Calculated properties

We ran r2SCAN on TiNb3Re2B4 (Cmcm, orthorhombic) and found that its volume is 11.8 Å³ per atom.

When KCa3CeV3O13 (P-1, triclinic) is calculated with r2SCAN+U, the volume is 13.9 Å³ per atom.

When FePd8 (Immm, orthorhombic) is calculated with r2SCAN, the volume is 14.7 Å³ per atom.

We ran HSEsol on MgAg7BeIn23As16Se16 (P1) and found that its volume is 27.1 Å³ per atom.

We ran r2SCAN on Cr2VBO6 (Pna2_1, orthorhombic) and found that its volume is 9.3 Å³ per atom.

We ran r2SCAN+rVV10 on AlAsO4 (aluminum arsenate) (Cmmm, orthorhombic) and found that its volume is 8.9 Å³ per atom. In experiments on AlAsO4 (P3121), the volume is 13.61 Å³/atom (173 K, diffraction).

We ran r2SCAN on Nb2MnFeSi2 (P2_1/m, monoclinic) and found that its volume is 14.0 Å³ per atom.

We ran r2SCAN on Ni6GaSi (P4/mmm, tetragonal) and found that its volume is 10.7 Å³ per atom.

We ran r2SCAN on Re5CN (P-6m2, hexagonal) and found that its volume is 11.9 Å³ per atom.

We ran r2SCAN on Pa3P4 (I-43d, cubic) and found that its volume is 20.4 Å³ per atom. In experiments on it, the volume is 20.00 Å³/atom (diffraction).

We ran r2SCAN on Ca3SiO5 (tricalcium silicate) (I4/mcm, tetragonal) and found that its volume is 12.2 Å³ per atom. Experimentally, Ca3SiO5 (Cm) has a volume of 13.36 Å³/atom (diffraction).

We ran r2SCAN on Ti4Mo2CoAl (R-3m, rhombohedral) and found that its volume is 15.0 Å³ per atom.